crystal; symmetry; method; result; measured
SrAgPO4; Cmcm; Hartree-Fock; "Voigt–Reuss–Hill shear modulus 32.92 GPa; aggregate Young's modulus Y (VRH) 86.07 GPa; maximum phonon frequency at Γ (simulation cell) 1183 cm-1; Poisson's ratio νH in the Hill approximation 0.307; vL (polycrystal) 5.062 km s⁻¹; polycrystalline transverse sound velocity 2.670 km s⁻¹"; -
Al₃AsSb₂; P3m1; PET-MAD-S 1.6 (machine-learned potential); "Voigt–Reuss–Hill shear modulus 30.72 GPa; aggregate Young's modulus Y (VRH) 77.76 GPa; elastic stiffness c11 99.37 GPa; elastic stiffness c12 35.16 GPa; elastic stiffness c13 28.74 GPa; elastic stiffness c33 113.3 GPa"; -
RbLiTeBr6; P312; DFT (PBEsol); "Voigt–Reuss–Hill shear modulus 4.66 GPa; aggregate Young's modulus Y (VRH) 12.26 GPa; elastic stiffness c11 21.37 GPa; elastic stiffness c12 9.44 GPa; elastic stiffness c13 8.19 GPa"; -
BiGaZn₂O₆; R3; DFT (PBEsol); "Voigt–Reuss–Hill shear modulus 66.72 GPa; aggregate Young's modulus Y (VRH) 177.3 GPa; elastic stiffness c11 293.9 GPa; elastic stiffness c12 146.5 GPa; elastic stiffness c13 112.5 GPa"; -
SrCaSeTe; R3m; PET-MAD-S 1.6 (machine-learned potential); "Voigt–Reuss–Hill shear modulus 26.94 GPa; aggregate Young's modulus Y (VRH) 66.70 GPa; elastic stiffness c11 75.65 GPa; elastic stiffness c12 23.34 GPa; elastic stiffness c13 28.22 GPa; elastic stiffness c33 71.01 GPa"; -
ZnPdRuY₂; Imm2; PET-OMat-S (machine-learned potential); "Voigt–Reuss–Hill shear modulus 29.27 GPa; aggregate Young's modulus Y (VRH) 79.68 GPa; Poisson's ratio νH in the Hill approximation 0.361; vL (polycrystal) 4.287 km s⁻¹; polycrystalline transverse sound velocity 1.998 km s⁻¹; θD^el 245.1 K"; -
AuCu5Ga2; I4/mmm; MACE-MPA-0 (machine-learned potential); "Voigt–Reuss–Hill shear modulus 39.50 GPa; aggregate Young's modulus Y (VRH) 107.5 GPa; elastic stiffness c11 185.9 GPa; elastic stiffness c12 86.58 GPa; elastic stiffness c13 114.9 GPa; elastic stiffness c33 149.6 GPa"; -
GaBiO₃; R-3; DFT-LDA; "Voigt–Reuss–Hill shear modulus 32.91 GPa; aggregate Young's modulus Y (VRH) 81.79 GPa; elastic stiffness c11 197.1 GPa; elastic stiffness c12 81.71 GPa; elastic stiffness c13 36.49 GPa; elastic stiffness c33 26.02 GPa"; -
Zn₃HgBe₂Te₆; P3m1; MACE-MPA-0 (machine-learned potential); "Voigt–Reuss–Hill shear modulus 21.36 GPa; aggregate Young's modulus Y (VRH) 56.19 GPa; elastic stiffness c11 79.12 GPa; elastic stiffness c12 37.72 GPa; elastic stiffness c13 30.50 GPa; elastic stiffness c33 100.9 GPa"; -
InGaAg₂O₄; P-3m1; DFT (PBEsol); "Voigt–Reuss–Hill shear modulus 35.96 GPa; aggregate Young's modulus Y (VRH) 99.10 GPa; elastic stiffness c11 186.5 GPa; elastic stiffness c12 84.37 GPa; elastic stiffness c13 89.24 GPa"; -
La2Zn2I; P-6m2; MACE-MPA-0 (machine-learned potential); "Voigt–Reuss–Hill shear modulus 21.08 GPa; aggregate Young's modulus Y (VRH) 54.06 GPa; elastic stiffness c11 68.18 GPa; elastic stiffness c12 25.65 GPa; elastic stiffness c13 30.47 GPa; elastic stiffness c33 62.95 GPa"; -
Ni₆Rh₃ScY₂; C2/m; PET-OMat-S (machine-learned potential); "Voigt–Reuss–Hill shear modulus 55.04 GPa; aggregate Young's modulus Y (VRH) 145.6 GPa; maximum phonon frequency at Γ (simulation cell) 259.0 cm-1; alloy formation enthalpy from the P4/mmm parent compounds ScRhNi₂ and YRhNi₂ 6.112 meV atom⁻¹; Poisson's ratio νH in the Hill approximation 0.322; vL (polycrystal) 5.001 km s⁻¹"; -
CsCl-type cesium iodide; -; PET-OMAD-S (machine-learned potential); "Voigt–Reuss–Hill shear modulus 8.13 GPa; aggregate Young's modulus Y (VRH) 19.92 GPa; elastic stiffness c11 25.15 GPa; elastic stiffness c12 5.59 GPa; elastic stiffness c44 7.18 GPa; Poisson's ratio νH in the Hill approximation 0.226"; shear modulus = 7.1 GPa (cubic, 293 K, polycrystalline average calculated from single-crystal elastic data), Young's modulus = 18 GPa (cubic, 293 K, polycrystal average from single-crystal data), C11 = 27.37 GPa (single crystal, 4.2 K), C12 = 6.61 GPa (CsCl type, single crystal, 298 K, adiabatic), C44 = 6.3 GPa (CsCl type, single crystal, 298 K), Poisson's ratio = 0.254 (CsCl type, 295 K, Hill average of measured single-crystal constants, ultrasonic pulse)
AuPd₄; C2/m; EAM (force field); "Voigt–Reuss–Hill shear modulus 42.34 GPa; aggregate Young's modulus Y (VRH) 118.0 GPa; Poisson's ratio νH in the Hill approximation 0.394; vL (polycrystal) 4.209 km s⁻¹; polycrystalline transverse sound velocity 1.763 km s⁻¹; θD^el 239.8 K"; -
Y3TiB8; P6/mmm; PET-OMAD-S (machine-learned potential); "Voigt–Reuss–Hill shear modulus 162.9 GPa; aggregate Young's modulus Y (VRH) 372.9 GPa; elastic stiffness c11 409.3 GPa; elastic stiffness c12 75.62 GPa; elastic stiffness c13 67.62 GPa; elastic stiffness c33 339.4 GPa"; -
Al₅ScN₆; P-4m2; PET-OMat-S (machine-learned potential); "Voigt–Reuss–Hill shear modulus 95.39 GPa; aggregate Young's modulus Y (VRH) 242.8 GPa; elastic stiffness c11 352.4 GPa; elastic stiffness c12 45.64 GPa; elastic stiffness c13 134.3 GPa; elastic stiffness c33 271.4 GPa"; -
InRhBr₆; C2; PET-OMat-S+D3(BJ) (machine-learned potential); "Voigt–Reuss–Hill shear modulus 8.66 GPa; aggregate Young's modulus Y (VRH) 22.09 GPa; Poisson's ratio νH in the Hill approximation 0.276"; -
Rh₄YMg; F-43m; PET-OMAD-S (machine-learned potential); "Voigt–Reuss–Hill shear modulus 69.45 GPa; aggregate Young's modulus Y (VRH) 182.7 GPa; elastic stiffness c11 235.3 GPa; elastic stiffness c12 130.0 GPa; elastic stiffness c44 83.58 GPa; Poisson's ratio νH in the Hill approximation 0.316"; -
Ca₅S₄Se; I4/mmm; PET-OMAD-S (machine-learned potential); "Voigt–Reuss–Hill shear modulus 38.74 GPa; aggregate Young's modulus Y (VRH) 95.22 GPa; elastic stiffness c11 107.6 GPa; elastic stiffness c12 45.38 GPa; elastic stiffness c13 22.67 GPa; elastic stiffness c33 130.5 GPa"; -
Sc₄AsN₃; Pm-3m; PET-OMAD-S (machine-learned potential); "Voigt–Reuss–Hill shear modulus 114.8 GPa; aggregate Young's modulus Y (VRH) 274.0 GPa; maximum phonon frequency at Γ (simulation cell) 490.9 cm-1; Poisson's ratio νH in the Hill approximation 0.194; vL (polycrystal) 8.142 km s⁻¹; polycrystalline transverse sound velocity 5.018 km s⁻¹"; -
VTiHfN₃; P3m1; HISS; "Voigt–Reuss–Hill shear modulus 61.04 GPa; aggregate Young's modulus Y (VRH) 170.1 GPa; elastic stiffness c11 370.6 GPa; elastic stiffness c12 356.7 GPa; elastic stiffness c13 128.2 GPa; elastic stiffness c33 438.3 GPa"; -
IrNiIn4; P4/mmm; PET-OMat-S (machine-learned potential); "Voigt–Reuss–Hill shear modulus 26.15 GPa; aggregate Young's modulus Y (VRH) 71.30 GPa; elastic stiffness c11 121.4 GPa; elastic stiffness c12 65.87 GPa; elastic stiffness c13 69.46 GPa; elastic stiffness c33 130.6 GPa"; -
Cs2Na3H5; C2/m; DFT (PBEsol); "Voigt–Reuss–Hill shear modulus 10.02 GPa; aggregate Young's modulus Y (VRH) 24.84 GPa; Poisson's ratio νH in the Hill approximation 0.239; vL (polycrystal) 3.211 km s⁻¹; polycrystalline transverse sound velocity 1.879 km s⁻¹"; -
Cd3HgBi4As4; P3m1; MACE-MPA-0 (machine-learned potential); "Voigt–Reuss–Hill shear modulus 6.87 GPa; aggregate Young's modulus Y (VRH) 18.99 GPa; elastic stiffness c11 44.05 GPa; elastic stiffness c12 21.85 GPa; elastic stiffness c13 22.14 GPa; elastic stiffness c33 27.35 GPa"; -
MoGeP; P4/nmm; PET-MAD-S 1.6 (machine-learned potential); "Voigt–Reuss–Hill shear modulus 84.66 GPa; aggregate Young's modulus Y (VRH) 216.1 GPa; elastic stiffness c11 256.3 GPa; elastic stiffness c12 112.1 GPa; elastic stiffness c13 90.70 GPa; elastic stiffness c33 360.6 GPa"; -
RuFeB₂; Imm2; MACE-MPA-0 (machine-learned potential); "Voigt–Reuss–Hill shear modulus 93.11 GPa; aggregate Young's modulus Y (VRH) 241.3 GPa; Poisson's ratio νH in the Hill approximation 0.296; vL (polycrystal) 6.458 km s⁻¹; polycrystalline transverse sound velocity 3.476 km s⁻¹; θD^el 543.3 K"; -
LaYSi₂; Pmc2₁; MACE-MPA-0 (machine-learned potential); "Voigt–Reuss–Hill shear modulus 46.53 GPa; aggregate Young's modulus Y (VRH) 114.4 GPa; Poisson's ratio νH in the Hill approximation 0.230; vL (polycrystal) 5.157 km s⁻¹; polycrystalline transverse sound velocity 3.055 km s⁻¹; θD^el 351.0 K"; -
ScPtCo4; F-43m; SevenNet-l3i5 (machine-learned potential); "Voigt–Reuss–Hill shear modulus 61.26 GPa; aggregate Young's modulus Y (VRH) 164.0 GPa; elastic stiffness c11 252.2 GPa; elastic stiffness c12 127.4 GPa; elastic stiffness c44 60.50 GPa; Poisson's ratio νH in the Hill approximation 0.338"; -
Sn₂Au₂LaBa; P-3m1; MACE-MPA-0 (machine-learned potential); "Voigt–Reuss–Hill shear modulus 21.32 GPa; aggregate Young's modulus Y (VRH) 54.46 GPa; elastic stiffness c11 100.3 GPa; elastic stiffness c12 35.75 GPa; elastic stiffness c13 32.40 GPa; elastic stiffness c33 33.26 GPa"; -
Ba2AlNbO6; Fm-3m; MACE-MPA-0+D3(BJ) (machine-learned potential); "Voigt–Reuss–Hill shear modulus 102.2 GPa; aggregate Young's modulus Y (VRH) 255.5 GPa; Poisson's ratio νH in the Hill approximation 0.251; vL (polycrystal) 6.945 km s⁻¹; polycrystalline transverse sound velocity 4.007 km s⁻¹; θD^el 566.2 K"; -
Ag₂Sc₂C; R-3m; PET-OMat-S (machine-learned potential); "Voigt–Reuss–Hill shear modulus 34.21 GPa; aggregate Young's modulus Y (VRH) 89.88 GPa; elastic stiffness c11 131.4 GPa; elastic stiffness c12 52.84 GPa; elastic stiffness c13 53.39 GPa; elastic stiffness c33 142.1 GPa"; -
magnesium hexafluorotitanate; Fm-3m; DFT (PBEsol); "Voigt–Reuss–Hill shear modulus 41.07 GPa; aggregate Young's modulus Y (VRH) 105.4 GPa; elastic stiffness c11 198.0 GPa; elastic stiffness c12 22.16 GPa; elastic stiffness c44 23.29 GPa"; -